DFT results

At the the learned potential PET-MAD, at its own relaxed structure and not DFT's level, RbNbF6 in P-6m2 shows a V$_{0}$ (MLIP-relaxed structure) of 17.88 A^3/atom, a MLFF-predicted E$_{form}$ after MLFF relaxation of -3.303 eV/atom and a MLIP energy above competing phases (MLIP-relaxed structures) of 119 meV per atom.

According to DFT (r2SCAN), BAsO$_{3}$ in No. 7 has a calculated band gap of 5.21 eV.

At the DD-r2SCANH with spin-orbit coupling level, PbBiO2Br in Cmcm shows a minimum direct energy gap less the fundamental gap with the dielectric-dependent hybrid DD-r²SCANH of 0.31 eV.

At the r2SCAN+rVV10 level, LaRuI in No. 164 shows a heat of formation of -0.89 eV/atom.

According to DFT (r2SCAN), Pt3Ga in I-4 has a net spin moment of 0.00 μB/atom.

At the the RPA on the volume (on PBEsol's orbitals) level, Na2ZnAlF7 in Imma shows a volume in the random-phase approximation of 12.09 A^3/atom. When it is measured, the volume is 11.93 Å³/atom (diffraction).

According to DFT (r2SCAN), NaLaSe$_{2}$ in No. 166 has a modulus of rigidity of 22 GPa and a Young modulus of 55 GPa.

At the r2SCAN+rVV10 level, GaZrSe$_{3}$ in No. 156 shows a net spin moment of 0.00 μB/atom.

At the r2SCANh level, FeCrO$_{3}$(PO$_{4}$) in No. 1 shows a calculated band gap of 2.85 eV.

At the hybrid DFT (HSE06) level, Re$_{2}$Te$_{3}$S in No. 2 shows a calculated band gap of 0.90 eV.

According to hybrid DFT (HSE06), Hg$_{2}$As$_{3}$Br in No. 15 has a calculated smallest direct gap of 1.82 eV.

At the DFT (r2SCAN) level, Ti16Ge7C6 in P3m1 (remark: the magnetic order is undecided) shows a net spin moment of 0.00 μB/atom.

At the DFT (r2SCAN) level, ytterbium oxyselenide (Yb$_{2}$O$_{2}$Se) in No. 164 (remark: the magnetic order is undecided) shows a net spin moment of 0.36 μB/atom.

At the the RPA on formation and cohesion (on PBEsol's orbitals) level, CaBe$_{2}$As$_{2}$ in No. 164 shows a RPA-calculated E$_{form}$ of -0.73 eV/atom and an E$_{coh}$ (RPA) of 3.44 eV/atom.

At the DFT (r2SCAN) level, Fe$_{2}$RhIr in No. 225 shows a net spin moment of 0.00 μB/atom.

At the r2SCAN+rVV10 level, Hf$_{2}$FeP$_{2}$ in No. 164 shows a highest magnetic moment on any atom of 1.18 Bohr magnetons, a magnetization of 0.00 T, an absolute spin polarisation at the Fermi level of 0.0 % and a magnetic energy difference ΔE = E$_{other}$ − E$_{FM}$ (lowest-energy other order) of -35 meV per magnetic atom.

At the DFT (r2SCAN) level, Y$_{2}$MgSeS$_{3}$ in No. 63 shows a heat of formation of -2.06 eV/atom.

According to DFT (r2SCAN), AcMgAgP$_{2}$ in No. 156 has a heat of formation of -1.01 eV/atom.

At the hybrid DFT (HSE06) level, AuAg2CsTe2 in P-1, no. 2 shows a calculated smallest direct gap of 1.54 eV.

According to hybrid DFT (HSE06), Ra$_{2}$SrUO$_{6}$ in No. 14 has a calculated smallest direct gap of 4.18 eV.

According to r2SCAN+rVV10, Ba$_{2}$MgCl$_{6}$ in No. 14 has a heat of formation of -2.76 eV/atom.

According to DFT (r2SCAN), Fe$_{2}$SiP in No. 31 has a V/N of 11.6 A^3/atom.

At the DFT (r2SCAN) level, SrEu(CO$_{3}$)$_{2}$ in No. 6 shows a heat of formation of -2.41 eV/atom.

According to DFT-PBE, ScVCo4Be2 in R-3m has a net spin moment of 0.00 μB/atom.

At the DFT (r2SCAN) level, La$_{2}$Ni$_{6}$Zn$_{11}$ in No. 155 shows a calculated band gap of 0.00 eV.

At the r2SCAN+U+rVV10 level, thallium cobalt trichloride (TlCoCl$_{3}$) in No. 221 shows a heat of formation of -1.09 eV/atom.

At the r2SCAN+rVV10 level, BaBe$_{2}$O$_{3}$ in No. 194 shows a V/N of 13.1 A^3/atom.

At the DFT (r2SCAN) level, HfZrNi$_{2}$ in No. 38 shows a theoretical density of 9.89 g cm⁻³, an energy relative to the most stable decomposition products of 1 meV per atom, a cohesive energy (E$_{coh}$) of 5.82 eV/atom and a DOS at the Fermi level of 0.50 per eV per atom.

At the DFT-PBE level, Ti$_{2}$VRh$_{3}$As$_{3}$ in No. 119 shows a highest magnetic moment on any atom of 1.07 Bohr magnetons, a magnetization of 0.08 T, an absolute spin polarisation at the Fermi level of 100 % and a magnetic energy difference ΔE = E$_{other}$ − E$_{FM}$ (lowest-energy other order) of 1 meV per magnetic atom.

According to DFT-PBE, TmPt$_{2}$Si$_{2}$ in No. 129 has a modulus of rigidity of 26.3 GPa and a Young modulus of 75 GPa.

According to DFT (r2SCAN), CeInGaH in No. 156 has a net spin moment of 0.25 μB/atom.

At the DFT-PBE level, Er$_{2}$Ir$_{6}$B in No. 225 shows a heat of formation of -0.70 eV/atom.